Within MACE-MPA-0 (machine-learned potential), rhombohedral ordered Sn$_{0.375}$Si$_{0.625}$ (R3m) is found to have a heat of formation of 0.14 eV per atom.
Within PBE, hexagonal Hf$_{9}$W$_{4}$Fe (P6$_{3}$/mmc) is found to have a calculated band gap on the k-point mesh, which may exceed the true gap (0 if below 0.1 eV) of 0.00 eV.
hexagonal AgAl (P$\bar{6}$m2) (-1% biaxial strain in the (0001) plane) was studied in PBEsol, where its N(E) within ~0.2 eV of E$_{F}$ equals 0.233 states/eV per atom, its average Fermi velocity equals 9.944 10⁵ m/s, its energy relative to the unstrained structure equals 1.876 meV/atom and its average of the two in-plane principal stresses (tension taken as positive) equals -1.835 GPa.
Sb2SSe2 (P3m1) (at 3 GPa) was studied in r2SCAN, where its calculated band gap E$_{g}$ equals 0.33 eV. Experimentally, Sb2SSe2 (alloy, Pnma) has a band gap of 1.25 eV (nanostructure, optical absorption).
Within GW (G0W0@PBE), WZ AlAs is found to have a calculated min. direct gap of 2.458 eV. In experiments on AlAs (F-43m), the smallest direct gap is 3.0 eV (298 K).
Within PBE, cubic BaTiO$_{3}$ (+2% uniaxial strain along [111], other dimensions held) is found to have an average nearest-neighbor distance ⟨d$_{NN}$⟩ of 2.194 Å, a shortest O–X distance (X in the first shell) of 2.030 Å and a longest center-to-vertex distance in the O coordination polyhedron of 2.030 Å.
Within MACE-MPA-0+D3(BJ) (machine-learned potential), ScPb2BiO6 (Imm2) is found to have a softest optical mode frequency at q = 0 (negative if unstable) of -107.9 1/cm.
sinoite (Si$_{2}$N$_{2}$O) was studied in PBEsol+D3, where its calculated min. direct gap equals 5.132 eV.